Calculated properties

We ran PBE on β-Mn<sub>2</sub>V<sub>2</sub>O<sub>7</sub> and found that its largest local magnetic moment (spin contribution) is 4.234 μB. When Mn2V2O7 (alpha, triclinic, P-1) is measured, the ordered moment is 5.19 μB (single crystal, for Mn, 4 K, single-crystal neutron diffraction refinement). When a substitutional N impurity at the O site (site 4 of 4) in ordered Ba<sub>0.5</sub>Sr<sub>0.5</sub>TiO<sub>3</sub> [Amm2, #38] (16.7% N-doped) is calculated with PBEsol (remark: doubtful), the largest local magnetic moment (spin contribution) is 0.478 μB.